Calculated properties

Compound & Space group & System & Functional & Bulk modulus [GPa] & observed \\
\hline
monoclinic Hf4ON & P21/c & - & DFT (r2SCAN) & 187 & - \\
KMgP & P4/nmm & - & DFT (r2SCAN) & 33 & - \\
orthorhombic VMn2B4 & Immm & - & DFT (r2SCAN) & 257 & - \\
tetragonal Li2SrSiS4 & I-42m & - & DFT (r2SCAN) & 47 & - \\
orthorhombic Al2Te2Se & Imm2 & - & r²SCAN+rVV10 & 30 & - \\
Co5Si3 & P63/mcm & - & DFT (r2SCAN) & 197 & - \\
Li2HgGeSe2S2 & C2 & - & DFT (r2SCAN) & 40 & - \\
triclinic Ag2CuPO4 & P1 & - & DFT (r2SCAN) & 79 & - \\
trigonal Sr2(CN2)F2 & P-3m1 & - & DFT (r2SCAN) & 67 & - \\
orthorhombic KSi3As3 & Pbam & - & DFT (r2SCAN) & 30 & - \\
Cr3GeC & Cmcm & - & DFT (r2SCAN) & 140 & - \\
simmonsite Na2LiAlF6 & - & - & DFT (r2SCAN) & 66 & - \\
ω-titanium & - & no spin & DFT (r2SCAN) & 119 & Ti (P6/mmm): bulk modulus 107 GPa (equation of state from high pressure-temperature diffraction) \\
Sr4SeS3 & C2/m & - & DFT (r2SCAN) & 50 & - \\
monoclinic ordered Ta3W1.5Mo0.5 & P21/m & - & DFT (r2SCAN) & 241 & - \\
orthorhombic calcium chloride & Pnnm & - & DFT (r2SCAN) & 24 & - \\